Within HSE06, ZrSiSe (P4/nmm) is found to have a theoretical band gap of 0.00 eV.
Within r2SCAN, KPb<sub>2</sub>IO<sub>6</sub> (P2<sub>1</sub>/c) is found to have a theoretical band gap of 3.41 eV.
Sr(HF<sub>2</sub>)F (P2<sub>1</sub>/c) was studied in HSE06, where its theoretical band gap equals 8.92 eV.
NaReO4 (I41/a) was studied in HSE06, where its theoretical band gap equals 5.14 eV.
Within r2SCAN, Pd7In3 (C2/m) is found to have a theoretical band gap of 0.00 eV.
V<sub>3</sub>ICl<sub>7</sub> (P3m1) was studied in HSE06, where its theoretical band gap equals 0.88 eV.
Within r2SCAN, HfTiW (Imma) is found to have a theoretical band gap of 0.00 eV.
Na5CeO5 (C2/m) was studied in HSE06, where its theoretical band gap equals 0.41 eV.
CsTa(PO4)2 (C2/m) was studied in HSE06, where its theoretical band gap equals 5.12 eV.
Ag<sub>6</sub>TcBr<sub>12</sub> (R-3) was studied in HSE06, where its theoretical band gap equals 0.15 eV.
In experiments on Ag2MnSnS4 (monoclinic), the band gap is 2.0 eV. Ag<sub>2</sub>MnSnS<sub>4</sub> (I-4) was studied in HSE06, where its theoretical band gap equals 1.80 eV.
Within HSE06, Co<sub>3</sub>MnS<sub>4</sub> (P-43m) is found to have a theoretical band gap of 1.73 eV.
CoCrSe<sub>3</sub> (Cmc2<sub>1</sub>) was studied in HSE06, where its theoretical band gap equals 0.00 eV.
Cs3Te2OF10 (I4/mmm) was studied in HSE06, where its theoretical band gap equals 1.11 eV.
double perovskite Sr<sub>2</sub>NiIrO<sub>6</sub> (P2<sub>1</sub>/c) was studied in r²SCAN+U, where its theoretical band gap equals 0.87 eV.
C<sub>12</sub>H<sub>6</sub>Br<sub>4</sub> (C2/c) was studied in HSE06, where its theoretical band gap equals 3.98 eV.
Li<sub>2</sub>Pb<sub>3</sub>NpS<sub>6</sub> (C2/m) was studied in HSE06, where its theoretical band gap equals 1.99 eV.
Within r²SCAN+rVV10, C10H12BrNO3 (P21) is found to have a theoretical band gap of 3.43 eV.
AgInF<sub>4</sub> (C2/c) was studied in r2SCAN, where its theoretical band gap equals 1.46 eV.
KTaB<sub>2</sub>O<sub>6</sub> (Pmn2<sub>1</sub>) was studied in HSE06, where its theoretical band gap equals 5.29 eV.
Within HSE06, Cu<sub>2</sub>ZnO<sub>4</sub> (Fd-3m) is found to have a theoretical band gap of 1.61 eV.
Pb<sub>2</sub>Te<sub>3</sub> (C2/c) was studied in GW (G₀W₀@r²SCAN), where its theoretical band gap equals 0.89 eV.
Experiment gives YTaO4 (P2/c) an optical gap of 5.1 eV (at an unstated temperature, from absorption and luminescence, on a powder). M'-YTaO<sub>4</sub> (P2/c) was studied in GW (G₀W₀@r²SCAN), where its theoretical band gap equals 6.30 eV.
RbLiN<sub>2</sub>H<sub>4</sub>S<sub>2</sub>O<sub>6</sub> (P-1) was studied in r2SCAN, where its theoretical band gap equals 6.10 eV.